{"formula": "Nb₃Cd", "sg": "Pm3̄n", "xc": "DFT (LDA)", "mean density of states in a window of roughly ±0.4 eV centred on E_F [states/eV per atom]": 1.282}
{"formula": "ε-AuSn₂", "case": "Sb replacing Sn (Sb_Sn) (site 1 of 2), 1 in 16", "xc": "DFT-PBE", "a-axis length [Å]": 7.040, "cell length b [Å]": 7.180, "length of lattice vector c [Å]": 12.11, "doped-site bond distance d_avg, averaged over the 4 nearest neighbours [Å]": 2.867, "ΔV_atom/V_atom [%]": -0.032}
{"formula": "lonsdaleite (C)", "sg": "P6₃/mmc", "case": "(0001) surface plane, 10.4 Å film, hydrogen-capped", "xc": "DFT (LDA)", "calculated minimum direct energy gap [eV]": 2.481, "observed": "bulk C (Fd-3m): smallest direct gap 7.3 eV (ultraviolet reflectance with Kramers-Kronig analysis)"}
{"formula": "Ta(111) surface", "sg": "Im3̄m", "case": "3.8 Å film", "xc": "DFT-PBE", "work function [eV]": 4.06, "observed": "work function 4 eV (bcc, single crystal, (111) face, thermionic emission)"}